Computed values

HSE06+BSE predicts that orthorhombic CH3Cl (space group Cmc2_1) (at 4.5 GPa) has an E_b (lowest direct exciton) of 2.192 eV, a photon energy of the first optically allowed exciton resonance of 6.744 eV and a BSE refractive index at 589 nm of 1.825. PBEsol predicts that orthorhombic Ca2In (space group Cmc2_1) has a theoretical E_gap of 0.0 eV. HSE06 gives tetragonal ScRh5Sb (space group P4/mmm) (lattice fixed to that of ScPd5Sb) a D(E) averaged from about 0.2 eV below to about 0.2 eV above E_F of 0.630 states/eV per atom. rVV10 predicts that tetragonal CrCo2Ir2ZnGa2 (space group P4mm) (remark: doubtful: it includes the strain energy of another functional's geometry) has an enthalpy of formation of -0.2 eV per atom. r²SCAN predicts that tetragonal Mg2Y3 (space group P4/mmm) (at 1.5 GPa) has a R(589 nm) of 53.60 %, a real refractive index (589 nm) of 2.832, an extinction coefficient κ (λ = 589 nm) of 3.119 and an extinction coefficient κ (λ = 193 nm) of 1.783. r2SCAN+rVV10 gives tetragonal NbCo3Si5 (space group I-4m2) an enthalpy of formation of -0.4 eV per atom. TPSS gives rhombohedral MnH12TeO9 (space group R3) (at 3 GPa) a total magnetic moment per atom of 0.2 μ_B/atom. LDA gives orthorhombic C2H2N2O (space group Pnma) a hole effective mass m_h* harmonically averaged over directions of 3.819 mₑ. PBEsol predicts that cubic CrC (space group Fm-3m) (under biaxial strain of -3% in the (001) plane, other dimensions fixed) has a lowest zone-center optical phonon frequency (negative if imaginary) of 470.7 1/cm. MACE-MPA-0 (machine-learned potential) gives orthorhombic Sn2S2TeSe (space group Pmc2_1) (remark: doubtful: it includes the strain energy of another functional's geometry) an enthalpy of formation of -0.3 eV per atom. LDA predicts that rhombohedral Hf2VS6 (space group R-3) (at 3 GPa) has a degree of spin polarisation around E_F of 89.41 % and a maximum site-projected spin moment of 0.936 μ_B. PBEsol predicts that tetragonal FeAg12In3 (space group P4/mmm) has a mean atomic volume of 17 Å^3/atom. LC-ωPBE predicts that triclinic C6H8Al2O4 (space group P-1) (at 4.5 GPa) has a theoretical E_gap of 8.7 eV. optB88-vdW gives tetragonal CsNa2NbO4 (space group I-42m) a mean atomic volume of 18 Å^3/atom. HSE06 gives Sr2S3 (space group P-1) a theoretical E_gap of 2.5 eV. r²SCAN gives Zr4Si2CN (space group P-3m1) a D(E) averaged from about 0.2 eV below to about 0.2 eV above E_F of 0.363 states/eV per atom, a G_H of 98.49 GPa, an E_VRH of 246.5 GPa, an elastic stiffness coefficient c11 of 264.8 GPa, an elastic stiffness coefficient c12 of 93.29 GPa and an elastic stiffness coefficient c13 of 120.7 GPa. rMGGAC predicts that trigonal HfPtVS6 (space group P312) has a theoretical E_gap of 0.0 eV. DD-RSH-CAM gives RbLi2AsCl6 (space group R-3) a theoretical E_gap of 5.9 eV. PBEsol predicts that tetragonal TaPd6Bi (space group P4/mmm) has an enthalpy of formation of -0.4 eV per atom. LDA predicts that β-Co (-3% strain along the [001] axis, no transverse cell relaxation) has a D(E) averaged from about 0.2 eV below to about 0.2 eV above E_F of 1.423 states/eV per atom, an avg. Fermi velocity v_F of 3.201 10⁵ m/s, a degree of spin polarisation around E_F of -32.22 %, a maximum site-projected spin moment of 1.451 μ_B and a uniaxial stress σ (positive in tension) of -11.93 GPa. Measurements on Co (cubic close-packed (fcc), nanocrystalline, Fm-3m) find an ordered moment of 1.8 μB (film, 21.6 nm, for Co, 300 K, SQUID magnetometry). HSE06 gives LaAu2 (space group Cmmm) a D(E) averaged from about 0.4 eV below to about 0.4 eV above E_F of 0.611 states/eV per atom. r2SCAN+rVV10 gives rhombohedral Sn5Te6 (space group R-3m) a lattice parameter a of 4.358 Å, a c lattice constant of 63.91 Å, a calculated density of 6.442 g/cm^3 and an average nearest-neighbor distance of 3.034 Å. r2SCAN+rVV10 predicts that monoclinic TiSn2PtTe8 (space group Cm) has an avg. NN distance at the Te site (3 neighbors) of 2.857 Å. PBEsol gives monoclinic Gd3SbO3 (space group C2/m) (at 10 GPa) (remark: not the ground state; doubtful: the gap is so narrow that the bands may be crossed or inverted) a theoretical E_gap of 0.1 eV.